Simulation summary

CuCrO2 (cuprous chromite) (Cmcm, orthorhombic), at 3 GPa | LDA | calculated band-gap energy 0.99 eV; vs lab value: CuCrO2 (R-3m) at ambient pressure: band gap 3.2 eV
AlNiCrTi (F-43m, cubic), -1.2% uniaxial strain along [001] | HSE06 | calculated band-gap energy 0.19 eV
ZnW4GeC2 (P-6m2, hexagonal) | HSE06 | calculated band-gap energy 0.00 eV
MgAg2Al2 (C2/m), at 4.5 GPa | PBEsol | calculated band-gap energy 0.00 eV
SiB (R3m), on the lattice of AlB | HSE06 | calculated band-gap energy 0.00 eV
PbNiCoCd (F-43m, cubic) | r2SCAN-L | calculated band-gap energy 0.00 eV
Ga2NbZr3C2 (P3m1, trigonal) | HSEsol | calculated band-gap energy 0.00 eV
MgCa2H6 (P-3m1, trigonal) | PBEsol+D3(BJ) | calculated band-gap energy 1.70 eV
InAgSiS4 (I-4, tetragonal), on the lattice of AgInSiSe4 | HSE06 | calculated band-gap energy 2.62 eV
InSrCsCl6 (P312, trigonal) | LC-ωPBE+SOC | calculated band-gap energy 10.79 eV
Ti4C3N (P4/mmm) | r2SCAN | calculated band-gap energy 0.00 eV
ScCa2S3 (P-3m1, trigonal) | HSE06 | calculated band-gap energy 0.00 eV
Ga2B4As3Sb3 (P3m1, trigonal) | M08-SO | calculated band-gap energy 2.96 eV
CuCsPo (P4/nmm, tetragonal) | PBEsol0 | calculated band-gap energy 1.52 eV
HfMnGe (P-62m) | HSE06 | calculated band-gap energy 0.00 eV
Cu3AsS4 (P-43m, cubic), +1% biaxial strain in the (111) plane | HSE06 (remark: doubtful) | calculated band-gap energy 0.37 eV; vs lab value: unstrained Cu3AsS4 (Pmn21): band gap 1.36 eV
CuMoNbTi (F-43m, cubic), -0.5% biaxial strain in the (001) plane | r2SCAN+SOC | calculated band-gap energy 0.00 eV
Mo2S2SeTe (Cm, monoclinic), +2% biaxial strain in the (100) plane, other dimensions held | HSE06+D3(BJ) | calculated band-gap energy 0.89 eV
SrPt2SiAl (I-4m2), on the lattice of SrPt2GaAl | HSE03 | calculated band-gap energy 0.00 eV
Ga2CuAgO4 (P-6m2, hexagonal) | HSE06 | calculated band-gap energy 1.69 eV
PtCu2Zn3 (P4/mmm) | HSE06 | calculated band-gap energy 0.00 eV
NiRh3Mg4 (R-3m, rhombohedral) | HSE06 | calculated band-gap energy 0.00 eV
ordered Hf0.5Ti0.5Ge2 (Amm2, orthorhombic) | r2SCAN | calculated band-gap energy 0.00 eV
GeSc2Te4 (R3m) | HSE06 | calculated band-gap energy 0.00 eV
Se (Cmcm) | GLLB-SC | calculated band-gap energy 1.72 eV; vs lab value: Se (hexagonal selenium, P3121): band gap 1.8 eV (quoted experimental value)
MgZn5O6 (P-3m1), +0.5% uniaxial strain along [0001] | mBEEF (remark: doubtful: the cell may not be fully relaxed) | calculated band-gap energy 1.90 eV
Li3PSe3S (Cm, monoclinic) | HSE06 | calculated band-gap energy 3.12 eV
TaTi2Ge (Fm-3m, cubic) | LAK | calculated band-gap energy 0.00 eV
wolframite nickel tungstate, +1.5% biaxial strain in the (010) plane | B1WC (remark: not the ground state) | calculated band-gap energy 2.95 eV; vs lab value: unstrained NiWO4 (monoclinic wolframite, P2/c): band gap 3.0 eV (powder, 300 K, optical absorption)
Heusler GaCo2Hf | AM05 | calculated band-gap energy 0.00 eV
ReBi2CuO6 (C2/m, monoclinic) | HSE06 | calculated band-gap energy 1.49 eV
In2P2S2TeSe5 (P1, triclinic) | PBEsol | calculated band-gap energy 1.17 eV